Computed values

1. SnSb₁₁ (P3m1): r2SCAN unit-cell parameter a 4.314 Å, lattice parameter c 23.25 Å
2. VWRu(100) (P4/nmm), film 4.5 angstroms in thickness: PBEsol+DMFT largest lasting magnetic moment of any d shell in the paramagnetic regime 0.782 μB, maximum short-time (τ = 0) d-shell moment 2.062 μB, QP mass enhancement 1.516
3. PbZrO3 (Amm2): HSE06 cell volume per atom 14.6 Å³ per atom [experiment: volume = 14.36 Å³/atom (diffraction)]
4. Ca₃Sb₂S₄Te₂ (C2/m): rVV10 theoretical largest gap near E_F 1.006 eV, theoretical gap between the highest occupied and lowest unoccupied levels 1.006 eV
5. YAgSn(101̄0) (P6₃mc), film 8.1 angstroms in thickness: r2SCAN DOS within ~0.2 eV of E_F 0.453 states/eV per atom
6. CaCu₂O₃ (Pmmn), substitutional Sc impurity at the Cu site, 25% Sc-doped: r2SCAN (remark: doubtful) lattice parameter b 10.47 Å
7. YAlN₂ (P4/mmm): r2SCAN cell volume per atom 12.1 Å³ per atom
8. Ga8Te3Se4S (Pm), neutral Te vacancy (site 1 of 3), 32-atom cell, from the pure elements: rVV10 defect formation energy 2.06 eV
9. CaYPt₂(110) (P4/mmm), film 12.2 angstroms in thickness: HISS+SOC (remark: doubtful: it includes the strain energy of another functional's geometry) surface energy γ 0.99 J m⁻²
10. LaBiO₂Se(010) (P2₁/m), film 4.1 angstroms in thickness: PBEsol E_vac − E_VBM 4.76 eV
11. CrPt₆In (P4/mmm), substitutional Pb impurity at the In site, site fraction 1/4: PBEsol+DMFT largest lasting magnetic moment of any d shell in the paramagnetic regime 3.558 μB, maximum short-time (τ = 0) d-shell moment 3.794 μB
12. Ag₃PTe₄ (Pmn2₁): HSE06 unit-cell parameter a 8.796 Å, lattice parameter b 7.643 Å, lattice parameter c 7.309 Å, density 5.846 g/cm3, nearest-neighbor distance averaged over all atoms 2.589 Å, minimum distance between any two atoms 2.466 Å
13. ordered Ba₀.₅Sr₀.₅PtGa (P3̄m1), substitutional La impurity at the Ba site, site fraction 1/4: r2SCAN DOS within ~0.4 eV of E_F 0.642 states/eV per atom
14. MnGaGe (P4/nmm), substitutional Rh impurity at the Ge site, site fraction 1/8: PBEsol ΔE_sub -0.22 eV
15. RhAsTe (Pca21): r2SCAN conduction-band effective mass 1.19 m0
16. Pb₅SnS₅Te (P3m1), neutral Li in an interstitial position, 36-atom supercell, referenced to the pure elements: r2SCAN+rVV10 defect formation energy -0.75 eV
17. HfZr5C3O2 (Cm): r2SCAN average distance between Zr and its 5 nearest neighbours 2.317 Å, average distance between Hf and its 5 nearest neighbours 2.274 Å
18. AmOCl (americium oxychloride) (P4/nmm), (100) surface plane, film 9.9 angstroms in thickness: HSE06 (remark: doubtful) electron affinity (EA) 3.08 eV
19. CoNiCuAl3 (P4mm): PBEsol E_f -0.51 eV per atom
20. RhNiCu₄(110) (P4/mmm), film 5.4 angstroms in thickness: mBEEF (remark: doubtful) DOS within ~0.2 eV of E_F 0.742 states/eV per atom
21. CdHg₄Zn₂Te₇ (Imm2), substitutional Bi impurity at the Te site (site 3 of 7), site fraction 1/14: PBEsol ΔE_sub 1.35 eV
22. CoNi₃Si₈ (Fmmm), neutral Si antisite on the Ni site (site 1 of 2), 24-atom supercell, referenced to the pure elements: PBEsol defect formation energy 3.42 eV
23. CdAt₂ (R3̄m), 2D slab, thickness 1 layer: rVV10 E_f -0.49 eV per atom
24. GaBNP (Pmc2₁), substitutional Si impurity at the B site, site fraction 1/8: HSE06 (remark: doubtful: it includes the strain energy of another functional's geometry) ΔE_sub 0.77 eV